{"formula": "moschelite (HgI)", "sg": "I4/mmm, #139", "case": "uniaxial strain ε = +1.5% along [100]", "xc": "DFT (LDA)", "volume [Å^3/atom]": 32.1, "experiment": "unstrained HgI (I4/mmm): volume 35.39 Å³/atom (diffraction)"}
{"formula": "Si2GeO6", "sg": "C222, #21", "case": "at 10 GPa", "xc": "DFT (r2SCAN)", "remark": "doubtful", "hole effective mass (harmonic mean over directions) [m_0]": 2.375}
{"formula": "LiCd2", "sg": "P6/mmm, #191", "case": "fixed LiAg2 cell", "xc": "PBE+D3(BJ)", "electronic DOS in a window of about ±0.2 eV centered on the Fermi energy [states/eV per atom]": 0.220, "mean carrier speed at the Fermi energy [10⁵ m/s]": 11.94}
{"formula": "anti-Ruddlesden-Popper Sr4Sb2O", "xc": "DFT (PBE)", "θD from the mean sound velocity [K]": 255.8}
{"formula": "HgSnN2", "sg": "R3m, #160", "case": "uniaxial strain ε = +2.4% along [11-20]", "xc": "DFT (PBEsol)", "electronic DOS in a window of about ±0.2 eV centered on the Fermi energy [states/eV per atom]": 0.235, "mean carrier speed at the Fermi energy [10⁵ m/s]": 1.835, "strain energy per atom [meV per atom]": 1.783, "uniaxial stress σ (positive in tension) [GPa]": 1.623}
{"formula": "GeSi4", "sg": "Cm, #8", "case": "-1% isotropic strain within the (100) plane", "xc": "PBE0@PBE", "theoretical smallest valence-to-conduction band gap at the same k-point [eV]": 2.123}
{"formula": "HfTiNbN3", "sg": "P3m1", "case": "-2.4% biaxial strain in the (0001) plane", "xc": "DFT (PBE)", "volume [Å^3/atom]": 10.5}
{"formula": "L12 CuNi3", "case": "at 8 GPa", "xc": "DFT (PBE)", "remark": "doubtful", "net magnetization [μ_B/atom]": 0.38}
{"formula": "Hf2MnGa3", "sg": "Pbcm", "xc": "DFT (PBE)", "formation energy per atom [eV atom⁻¹]": -0.27}
{"formula": "CaCd2S3", "sg": "Cmmm", "xc": "PET-OMat-S (machine-learned potential)", "volume [Å^3/atom]": 25.1}
{"formula": "SnSiO4", "sg": "Cmmm", "case": "-2% biaxial strain in the (001) plane", "xc": "HSE06@PBE", "theoretical smallest valence-to-conduction band gap at the same k-point [eV]": 4.404}
{"formula": "Ca3GeS", "sg": "Imma, #74", "xc": "r2SCAN+SOC", "remark": "doubtful: it includes the strain energy of another functional's geometry", "formation energy per atom [eV atom⁻¹]": -1.27}